Simulation summary

Sc5Sb4Te [I4/m]; AM05; N(E) within ~0.2 eV of EF 0.277 states/eV per atom
Ga4NP3 [P3m1], external pressure of 6 GPa; vdW-DF3-opt1; average volume per atom 17.0 Å³ per atom
FeCu4CoAl6 [Amm2]; PET-OMat-S (machine-learned potential) (remark: without LO-TO splitting); highest-frequency Γ mode without LO–TO splitting 356 1/cm
Sr3Mg2Cu2As4 [P-3m1]; DFT (PBEsol); average volume per atom 22.9 Å³ per atom
FeCo2Pb [Fm-3m]; vdW-DF2; N(E) within ~0.2 eV of EF 1.168 states/eV per atom; mean Fermi velocity ⟨vF⟩ 1.945 10⁵ m/s; spin polarization ratio near the Fermi energy -68.66 %; largest local spin magnetic moment μ_spin 2.960 Bohr magnetons
NbCr4Mo2 [R-3m]; DFT (PBEsol); heat of formation 0.07 eV per atom
Ru2Ag2Co [R3m]; BEEF-vdW; N(E) within ~0.2 eV of EF 0.940 states/eV per atom; spin polarization ratio near the Fermi energy -10.27 %; largest local spin magnetic moment μ_spin 1.565 Bohr magnetons
ScW5 [C2/m]; MACE-MPA-0 (machine-learned potential); heat of formation 0.10 eV per atom
C6H6 [Pbca], +1.5% biaxial strain in the (010) plane; rVV10; calculated minimum direct band gap 4.241 eV [experiment: unstrained C6H6 (Pbca): optical gap 4.7 eV (lowest singlet exciton)]
Ag4In3Sb [Cmmm]; hybrid DFT (HSE06) (remark: doubtful); N(E) within ~0.2 eV of EF 0.359 states/eV per atom
HfZr2S3Se3 [R3]; DFT-LDA; calculated minimum direct band gap 1.047 eV
SiC2N4 [Pn-3m]; evGW@r²SCAN (remark: doubtful: the step to a band edge, which was taken from another method's bands, may not hold here); calculated bandgap 7.01 eV
C14H8Hg2I4S6 [P-1], (001) plane strained biaxially by +1.5%; HSE06+D3; unit cell dimension a 8.248 Å; b-axis lattice constant 8.474 Å; c lattice constant 10.41 Å; mass density 3.237 g cm⁻³; average nearest-neighbor distance 1.533 Å; minimum distance from Hg to its nearest neighbors 2.539 Å [experiment: C14H8Hg2I4S6 (P-1): a = 7.863, b = 8.193, c = 10.465 Å (single crystal, 100 K, single-crystal X-ray diffraction, on the paper's own axes)]
NbMoCo8Al2 [P3m1]; DFT-LDA; magnetization M 0.14 μB per atom
Cs2LiIrO6 [Fm-3m]; DFT (PBEsol); average volume per atom 14.9 Å³ per atom
MgSc2Rh [P4/mmm]; mBEEF; average volume per atom 20.0 Å³ per atom
KMgBiF6 [P312], external pressure of 3 GPa; SevenNet-0 (machine-learned potential); average volume per atom 16.4 Å³ per atom
LiCuHgSnTe4 [I-4]; DFT (r2SCAN); mass density 5.917 g cm⁻³; average nearest-neighbor distance 2.657 Å; unit cell dimension a 6.384 Å; c lattice constant 12.40 Å; mean distance d_avg of the 4 nearest atoms from the Li site 2.734 Å
PdSiTe [Pca2_1]; SOGGA; average volume per atom 19.3 Å³ per atom
SiGe5O12 [Cm]; HSE03; calculated minimum direct band gap 5.299 eV
In3Se3S [R-3m]; SevenNet-0 (machine-learned potential); average volume per atom 27.8 Å³ per atom
ilmenite-type ZnTiO3 [R-3], uniaxially strained by +1% along [0001], zero transverse strain; hybrid DFT (HSE06); calculated minimum direct band gap 4.843 eV; directionally averaged hole effective mass (harmonic mean) 1.352 m_0; energy difference ΔE with respect to the unstrained lattice 0.607 meV per atom; uniaxial stress σ (positive in tension) 2.662 GPa [experiment: unstrained ZnTiO3 (R-3): band gap 3.1 eV]
wurtzite HgS [P63mc]; DFT (PBEsol); average volume per atom 25.5 Å³ per atom [experiment: HgS (F-43m): volume 25.05 Å³/atom (diffraction)]
RaCrS2 [P4/nmm], spin polarization neglected; SCAN; calculated bandgap 0.00 eV